Calculated properties

When AlAgPdHf (F-43m, cubic) (at 5 GPa) is calculated with HSE06, the calculated electronic band gap is 0.00 eV.
When TaInSr2O6 (Fm-3m, cubic) is calculated with evGW0@r²SCAN, the calculated electronic band gap is 6.23 eV. Measurements on TaInSr2O6 (P21/c) find a band gap of 3.84 eV (powder, diffuse reflectance).
When L12 CrPd3 (Pm-3m) is calculated with r²SCAN+SOC (remark: not the ground state), the calculated electronic band gap is 0.00 eV.
When PdFe4Hf (F-43m, cubic) (+4.5% shear strain between [110] and [001]) is calculated with r²SCAN+rVV10, the calculated electronic band gap is 0.00 eV.
When PtTiSi (F-43m, cubic) is calculated with PBEsol+DMFT, the calculated electronic band gap is 0.90 eV.
When MgTe (Fm-3m) is calculated with GW (G0W0@r²SCAN), the calculated electronic band gap is 1.51 eV. Measurements on MgTe (F-43m) find a band gap of 3.6 eV.
We ran HSE06 on Al2PBi (I-42d, tetragonal) and found that its calculated electronic band gap is 1.47 eV.
When ordered Ba0.5Ca0.5N6 (Pm, monoclinic) is calculated with PBEsol+SOC, the calculated electronic band gap is 3.80 eV.
We ran HSE06 on Pt2LaSrSb2 (P-3m1, trigonal) and found that its calculated electronic band gap is 0.00 eV.
When MnV2Ta (Immm, orthorhombic) is calculated with HISS, the calculated electronic band gap is 0.00 eV.
When monoclinic NbInO4 is calculated with mBJ, the calculated electronic band gap is 4.33 eV.
When Zn2CdMgO4 (R3m, rhombohedral) is calculated with HSE06, the calculated electronic band gap is 1.85 eV.